Simulation summary

[PET-OMAD-S+D3(BJ) (machine-learned potential)] monoclinic AgAlSSe (Cc): Voigt–Reuss–Hill shear modulus = 13.03 GPa, E_Hill = 36.32 GPa, Poisson's ratio ν_H in the Hill approximation = 0.394, v_L (polycrystal) = 3.961 km/s, speed of sound (shear waves, polycrystal) = 1.656 km/s, Θ_D (elastic) = 200.6 K
[LDA] rhombohedral ScCl3 (R-3), 2D form, 2 layers thick: electron effective mass = 2.10 m_0
[GGA-PBE] (001) monoclinic BiSb surface (P2/c), 12.8-Å-thick slab: computed bandgap = 0.0 eV
[r²SCAN] Na3BiO4 (I-42m), (100) surface, 13.1 Å film: valence band maximum below the vacuum level = 6.1 eV
[LDA] rock salt ZrN (Fm-3m), neutral interstitial nitrogen, 32 atoms per supercell: density of states N(E) averaged over approximately E_F ± 0.4 eV = 0.332 states/eV per atom
[revPBE] TiIn3O6 (R3): total magnetic moment per atom = 0.1 μ_B/atom
[r2SCAN+rVV10] orthorhombic Pb2SnSe3 (Immm) (remark: doubtful: it includes the strain energy of another functional's geometry): ΔH_f = -0.6 eV atom⁻¹
[MACE-MPA-0+D3(BJ) (machine-learned potential)] monoclinic ScGaO3 (C2/m): average volume per atom = 12 Å3/atom
[GGA-PBE] (110) zinc blende SnC surface (F-43m), hydrogen-terminated film, 7.2 Å thick: computed smallest direct gap = 2.063 eV
[GGA-PBE] monoclinic ordered AlP0.4As0.6 (Cm), tellurium-on-arsenic substitution (site 3 of 3), substituted fraction x = 1/9: energy of substitution = 1.3 eV
[GGA-PBEsol] In10AlGaTe12, 2D form (remark: doubtful): E_vac − E_CBM = 3.9 eV
[GGA-PBEsol] monoclinic ordered Mg0.75Zn0.25O (P2/m), gallium-on-zinc substitution, substituted fraction x = 1/4 (remark: doubtful: it includes the strain energy of another functional's geometry): energy of substitution = 1.2 eV
[SevenNet-l3i5 (machine-learned potential)] tetragonal La2O2Te (I4/mmm): average volume per atom = 23 Å3/atom [experiment: volume = 22.13 Å³/atom (diffraction)]
[PBEsol+D3(BJ)] BiSb3Se6 (Cm), sheet, 1 layer: computed smallest direct gap = 0.958 eV
[PET-MAD-S 1.6 (machine-learned potential)] (100) tetragonal WGeSi surface (P4/nmm), 9.8-Å-thick slab: γ_surf = 2.4 J/m²
[HSE] GaAlNP (P3m1), (11-20) surface, 3.5 Å film: valence band maximum below the vacuum level = 6.3 eV